Calculated properties

Within Boltzmann equation in PET-MAD, on a structure that the potential relaxed and DFT didn't, hafnia (HfO2) (space group P4_2/mnm) (temperature: 300) is found to have an isotropic average of the lattice thermal conductivity κ_l at 300 K from MLP-based BTE calculations of 25.05 W/(m K), a largest principal value of the lattice thermal conductivity tensor at 300 K (machine learning interatomic potential, phonon BTE) of 31.20 W/(m K), a lattice contribution to the thermal conductivity at 300 K, minimized over direction (Boltzmann equation, ML interatomic potential) of 21.98 W/(m K), a κ_L,max/κ_L,min at 300 K (MLIP, BTE) of 1.42, a mean phonon thermal conductivity κ_ph at 300 K for isotopically pure material (Boltzmann transport, machine-learned force field) of 25.20 W/(m K) and a phonon ⟨Γ/ω⟩ at 300 K (MLIP, BTE) of 1.41 %. In experiments on HfO2 (phase not stated), the thermal conductivity is 1.67 W/(m K) (311 K).

BaCs3SbTe3Zr (space group P2_1/c) (temperature: 300) was studied in Boltzmann equation in PET-MAD, on a structure that the potential relaxed and DFT didn't, where its isotropic average of the lattice thermal conductivity κ_l at 300 K from MLP-based BTE calculations equals 0.23 W/(m K), its largest principal value of the lattice thermal conductivity tensor at 300 K (machine learning interatomic potential, phonon BTE) equals 0.25 W/(m K), its lattice contribution to the thermal conductivity at 300 K, minimized over direction (Boltzmann equation, ML interatomic potential) equals 0.21 W/(m K), its κ_L,max/κ_L,min at 300 K (MLIP, BTE) equals 1.18, its mean phonon thermal conductivity κ_ph at 300 K for isotopically pure material (Boltzmann transport, machine-learned force field) equals 0.23 W/(m K) and its phonon ⟨Γ/ω⟩ at 300 K (MLIP, BTE) equals 4.94 %.

Al3MgN5Si (space group P2_1) (temperature: 300) was studied in Boltzmann equation in PET-MAD, on a structure that the potential relaxed and DFT didn't, where its isotropic average of the lattice thermal conductivity κ_l at 300 K from MLP-based BTE calculations equals 98.53 W/(m K), its largest principal value of the lattice thermal conductivity tensor at 300 K (machine learning interatomic potential, phonon BTE) equals 105.21 W/(m K), its lattice contribution to the thermal conductivity at 300 K, minimized over direction (Boltzmann equation, ML interatomic potential) equals 93.18 W/(m K), its κ_L,max/κ_L,min at 300 K (MLIP, BTE) equals 1.13, its mean phonon thermal conductivity κ_ph at 300 K for isotopically pure material (Boltzmann transport, machine-learned force field) equals 101.91 W/(m K) and its phonon ⟨Γ/ω⟩ at 300 K (MLIP, BTE) equals 0.27 %.

B2Ge2MgO12Zr2 (space group R-3) (temperature: 300) was studied in Boltzmann equation in PET-MAD, on a structure that the potential relaxed and DFT didn't, where its isotropic average of the lattice thermal conductivity κ_l at 300 K from MLP-based BTE calculations equals 7.45 W/(m K), its largest principal value of the lattice thermal conductivity tensor at 300 K (machine learning interatomic potential, phonon BTE) equals 9.30 W/(m K), its lattice contribution to the thermal conductivity at 300 K, minimized over direction (Boltzmann equation, ML interatomic potential) equals 3.75 W/(m K), its κ_L,max/κ_L,min at 300 K (MLIP, BTE) equals 2.48, its mean phonon thermal conductivity κ_ph at 300 K for isotopically pure material (Boltzmann transport, machine-learned force field) equals 7.61 W/(m K) and its phonon ⟨Γ/ω⟩ at 300 K (MLIP, BTE) equals 1.27 %.

NaIrSe2 (space group R-3m) (temperature: 300) was studied in Boltzmann equation in PET-MAD, on a structure that the potential relaxed and DFT didn't, where its isotropic average of the lattice thermal conductivity κ_l at 300 K from MLP-based BTE calculations equals 5.06 W/(m K), its largest principal value of the lattice thermal conductivity tensor at 300 K (machine learning interatomic potential, phonon BTE) equals 6.84 W/(m K), its lattice contribution to the thermal conductivity at 300 K, minimized over direction (Boltzmann equation, ML interatomic potential) equals 1.51 W/(m K), its κ_L,max/κ_L,min at 300 K (MLIP, BTE) equals 4.52, its mean phonon thermal conductivity κ_ph at 300 K for isotopically pure material (Boltzmann transport, machine-learned force field) equals 5.11 W/(m K) and its phonon ⟨Γ/ω⟩ at 300 K (MLIP, BTE) equals 1.96 %.

Within Boltzmann equation in PET-MAD, on a structure that the potential relaxed and DFT didn't, zinc oxide (ZnO) (space group P6cc) (temperature: 300) is found to have an isotropic average of the lattice thermal conductivity κ_l at 300 K from MLP-based BTE calculations of 11.23 W/(m K), a mean phonon thermal conductivity κ_ph at 300 K for isotopically pure material (Boltzmann transport, machine-learned force field) of 11.67 W/(m K), a phonon ⟨Γ/ω⟩ at 300 K (MLIP, BTE) of 2.35 %, a coherence fraction κ_C/κ_L at 300 K (MLIP, BTE) of 3.37 %, a four-phonon scattering fraction for heat-carrying phonons at 300 K (BTE, MLIP) of 10.2 % and a MLIP-BTE mean free path Λ_50 at 50% thermal conductivity accumulation at 300 K of 147.2 nm. As measured, ZnO (P63mc) has a thermal conductivity of 54 W/(m K) (300 K, handbook value).

Within Boltzmann equation in PET-MAD, on a structure that the potential relaxed and DFT didn't, lutetium arsenate (LuAsO4) (space group I4_1/amd) (temperature: 300) is found to have an isotropic average of the lattice thermal conductivity κ_l at 300 K from MLP-based BTE calculations of 9.57 W/(m K), a largest principal value of the lattice thermal conductivity tensor at 300 K (machine learning interatomic potential, phonon BTE) of 12.28 W/(m K), a lattice contribution to the thermal conductivity at 300 K, minimized over direction (Boltzmann equation, ML interatomic potential) of 8.21 W/(m K), a κ_L,max/κ_L,min at 300 K (MLIP, BTE) of 1.50, a mean phonon thermal conductivity κ_ph at 300 K for isotopically pure material (Boltzmann transport, machine-learned force field) of 9.58 W/(m K) and a phonon ⟨Γ/ω⟩ at 300 K (MLIP, BTE) of 1.42 %.

Within Boltzmann equation in PET-MAD, on a structure that the potential relaxed and DFT didn't, GaN4PZn2 (space group I-42m) (temperature: 300, grain: 20) is found to have an isotropic average of the lattice thermal conductivity κ_l at 300 K from MLP-based BTE calculations of 52.62 W/(m K), a largest principal value of the lattice thermal conductivity tensor at 300 K (machine learning interatomic potential, phonon BTE) of 54.56 W/(m K), a lattice contribution to the thermal conductivity at 300 K, minimized over direction (Boltzmann equation, ML interatomic potential) of 48.74 W/(m K), a κ_L,max/κ_L,min at 300 K (MLIP, BTE) of 1.12, a mean phonon thermal conductivity κ_ph at 300 K for isotopically pure material (Boltzmann transport, machine-learned force field) of 56.79 W/(m K) and a phonon ⟨Γ/ω⟩ at 300 K (MLIP, BTE) of 0.65 %.